Q: What does DFT-r2SCAN give for ScGa2AlSb4 (C2/m)?
A: The lowest zone-center optical phonon frequency (negative if imaginary) is 47.39 cm^-1.

Q: What does WC give for AlPSe4 (#82)?
A: The theoretical VBM–CBM gap is 1.28 eV.

Q: What does LDA (VWN) give for MgBi2Te4 (#166)?
A: The theoretical VBM–CBM gap is 0.62 eV.

Task: estimate the SCAN+rVV10 result for B4AlSb3As2 (#44) (+1.5% [001] uniaxial strain).
Answer: D(E) averaged from about 0.2 eV below to about 0.2 eV above EF 0.064 states/eV per atom

Q: What does r2SCAN+rVV10 give for Hf3Se5Te (#156)?
A: The D(E) averaged from about 0.2 eV below to about 0.2 eV above EF is 0.135 states/eV per atom.

Q: What does r2SCAN+rVV10 give for AgCoP (#129)?
A: The magnetic moment is 0.21 Bohr magnetons per atom.

Q: What does DFT-r2SCAN give for MgSn2 (#189)?
A: The mean atomic volume is 25.0 Å^3/atom.

Q: What does DFT (LDA) give for ordered Mg0.25Cd0.25Hg0.5Se (#121)?
A: The elastic constant C33 is 62.13 GPa, the elastic constant C44 is 17.34 GPa, the polycrystalline Poisson's ratio ν (Hill average) is 0.405, the speed of sound (longitudinal, polycrystalline) is 3.362 km s⁻¹, the transverse wave speed cT in a polycrystalline solid is 1.344 km s⁻¹ and the θD from the mean sound velocity is 150.3 K.

Task: estimate the r2SCAN+rVV10 result for SrN6 (#70) (pressure: 7.5 GPa).
Answer: mean atomic volume 12.8 Å^3/atom

Q: What does MACE-MPA-0 (machine-learned potential) give for ordered Sn0.5Ge1.5Pb3 (#119)?
A: The heat of formation is 0.25 eV per atom.

Q: What does r2SCAN+rVV10 give for Sn2O3 (#148) ((0001) in-plane biaxial strain of -1.2%)?
A: The E_strain is 3.069 meV per atom and the mean in-plane stress (negative in compression) is -2.466 GPa.

Task: estimate the DFT-PBEsol result for Na2BaP2 (#139).
Answer: mean atomic volume 24.2 Å^3/atom

Task: estimate the DFT-PBEsol result for CaAl2Te4 (P4/nbm) (+1% biaxial strain in the (001) plane) (remark: doubtful).
Answer: ε∞ (isotropic average) 8.615 and direction-averaged n(0) 2.935

Q: What does DFT-HSE06 give for SrCa3Zn2 (P4/mmm)?
A: The D(E) averaged from about 0.2 eV below to about 0.2 eV above EF is 0.637 states/eV per atom.

Task: estimate the DFT-HSE06 result for AgGaBr4 (#5).
Answer: mean atomic volume 36.4 Å^3/atom

Q: What does N12 give for rock-salt CaO (Fm-3m) (+1.6% biaxial strain in the (111) plane, other dimensions held) (remark: without LO-TO splitting)?
A: The top zone-centre optical mode is 242 cm^-1.
Experiment gives unstrained CaO (Fm-3m) a highest zone-centre phonon of 311 cm⁻¹.